Calculated properties

With r²SCAN, we obtain for a (100)-oriented film of V3C (about 8 Å thick) an electronic density of states near the Fermi level (within about 0.2 eV) of 0.699 states/eV per atom, a spin polarization ratio near the Fermi energy of -18.73 % and a max. atomic spin moment m_s of 1.452 μ_B.
Calculations on InAl3P4 [Cm] with r2SCAN+D4 yield an atomic volume of 21.5 Å³/atom.
Calculations on Li2Mn3Te4 [Cm] with SCAN yield a net magnetization of 1.67 μ_B/atom.
Calculations on a neutral missing Y atom in YNiGa [Pnma] (24-atom cell) with HSE yield an electronic density of states near the Fermi level (within about 0.4 eV) of 0.466 states/eV per atom.
With GGA-PBEsol, we obtain for the (100) surface of MnNbO4 [I-4m2] (7.8 Å film) a net magnetization of 0.67 μ_B/atom.
Calculations on a neutral Sr antisite on the Li site in Li3SrNb4O12 [Im-3] (40-atom cell) with HISS yield an electronic density of states near the Fermi level (within about 0.4 eV) of 0.155 states/eV per atom.
With HSE, we obtain for PtAgCu2 [I4/mmm] (remark: doubtful: it includes the strain energy of another functional's geometry) an E_f of -0.09 eV per atom.
Calculations on a P-on-O substitution (4-fold site) in M-type lutetium orthotantalate (3.12% P) with DD-r2SCANH yield a theoretical gap between the highest occupied and lowest unoccupied levels of 2.598 eV, a net spin magnetic moment per cell of 1 μ_B and a max. atomic spin moment m_s of 0.450 μ_B.
Calculations on a Co-on-Pd substitution in Sc4Pd2AuIn [R-3m] (1 in 8) with r²SCAN (remark: doubtful) yield a net spin magnetic moment per cell of 0.904 μ_B.
With r2SCAN+D4, we obtain for a neutral missing K atom in KTe3O6F [R-3] (44-atom cell) (remark: doubtful: the moment doesn't fit the electron count, so bands are partly filled on this k-mesh) a net spin magnetic moment per cell of 0.557 μ_B and a max. atomic spin moment m_s of 0.018 μ_B.
With GGA-PBEsol, we obtain for a neutral S antisite on the Sb site (site 3 of 4) in a sheet of Sb4STe5 (20-atom cell) a height difference Δz between the highest and lowest atoms of 7.601 angstrom, a mean outward NN displacement Δr around the defect of 0.059 angstrom and a greatest distance moved by any host atom of 1.032 angstrom.
With r²SCAN, we obtain for SrCa3Pt2Cu2Al8 [Cm] a mass density of 4.838 g/cm³, a mean NN distance of 2.624 angstrom, an a-axis lattice constant of 8.336 angstrom, a lattice constant b of 14.41 angstrom, a c-axis lattice parameter of 5.768 angstrom and a conventional-cell β of 111.2 °.
Calculations on Ca2Ag4SnGe3 [Amm2] with r²SCAN yield an electronic density of states near the Fermi level (within about 0.4 eV) of 0.317 states/eV per atom and a mixing energy relative to CaAg2Ge2 and CaAg2Sn2 in the I4/mmm structure of 9.221 meV atom⁻¹.
With GGA-PBEsol, we obtain for the WCuAl (0001) surface [P3112] (6.4 Å film) a surface energy per unit area of 1.84 J/m^2.
With GGA-PBEsol, we obtain for TaV5N10 [Cm] (remark: doubtful: the cell and its end members may not have kept one structure) a mixing energy relative to Ta3N5 and V3N5 in the Cmcm structure of 28.69 meV atom⁻¹.
Calculations on the Ta5W6Mo (001) surface [Immm] (13.5 Å film) with HSE (remark: doubtful: it includes the strain energy of another functional's geometry) yield a surface energy per unit area of 3.26 J/m^2.
Calculations on a Mn-on-Mo substitution in Mo3Al2C [P4132] (1 in 12) with GGA-PBEsol yield an a-axis lattice constant of 6.797 angstrom, an average distance from the dopant site to its 2 nearest neighbors of 2.013 angstrom and a ΔV/V (per-atom volumes) of -1.065 %.
Calculations on trilithium tantalate [Pmn21] with HSE yield an atomic volume of 11.3 Å³/atom. Experiment gives Li3TaO4 (C2/c) a volume of 9.39 Å³/atom (diffraction).
With MACE-MPA-0 (machine-learned potential), we obtain for Pt2Pd3Cu [P4/mmm] a G_VRH of 60.56 GPa, an E_VRH of 163.7 GPa, an elastic tensor component C11 of 299.6 GPa, an elastic tensor component C12 of 101.9 GPa, an elastic tensor component C13 of 158.9 GPa and an elastic tensor component C33 of 216.3 GPa.
Calculations on Cl substituting for S in K2CuVS4 [Fddd] (1 in 16) with GGA-PBEsol yield a ΔE_sub of 0.04 eV.
With PET-OMAD-S (machine-learned potential), we obtain for Ti2MoCu [Fm-3m] an E_f of -0.12 eV per atom.
Calculations on ScSbO4 [C2/c] with HSE yield an a-axis lattice constant of 6.755 angstrom, a lattice constant b of 10.69 angstrom and a c-axis lattice parameter of 4.902 angstrom.
With HSE, we obtain for the (110) surface of VNi5 [C2/m] (6.3 Å film) an electronic density of states near the Fermi level (within about 0.2 eV) of 0.438 states/eV per atom.
Calculations on the Y6In3O2 (101) surface [I4/mmm] (4.6 Å film) with MS1 yield an electronic density of states near the Fermi level (within about 0.2 eV) of 0.541 states/eV per atom.
Calculations on GeBiTe3 [P21/m] with LDA yield an E_f of -0.11 eV per atom.
Calculations on baria [P63/mmc] with r2SCAN+D3(BJ)-ATM yield an atomic volume of 24.7 Å³/atom.
Calculations on the (101) surface of TaNbC2 [I41/amd] (4.0 Å film) with HSE (remark: doubtful: it includes the strain energy of another functional's geometry) yield a surface energy per unit area of 2.46 J/m^2.
Calculations on MgPtCu4 [F-43m] with WC yield an electronic density of states near the Fermi level (within about 0.4 eV) of 0.361 states/eV per atom.
Calculations on Re substituting for Ge in GeS2 [P42/nmc] (1 in 8) with r2SCAN+D3(BJ) yield an a-axis lattice constant of 3.507 angstrom, a c-axis lattice parameter of 10.87 angstrom, an average distance from the dopant site to its 4 nearest neighbors of 2.204 angstrom and a ΔV/V (per-atom volumes) of 0.543 %.
With HSE, we obtain for MgSnBr6 [R-3] a theoretical band gap E_g of 2.22 eV.
Calculations on Ta2Ti2Cu3 [P3m1] with HSE yield a bulk elastic modulus of 159 GPa.
Calculations on Pt substituting for Al (next to 6 Al and 8 Ru) in Ru2Al3 [I4/mmm] (16.7% Pt) with GGA-PBEsol yield an electronic density of states near the Fermi level (within about 0.4 eV) of 0.430 states/eV per atom.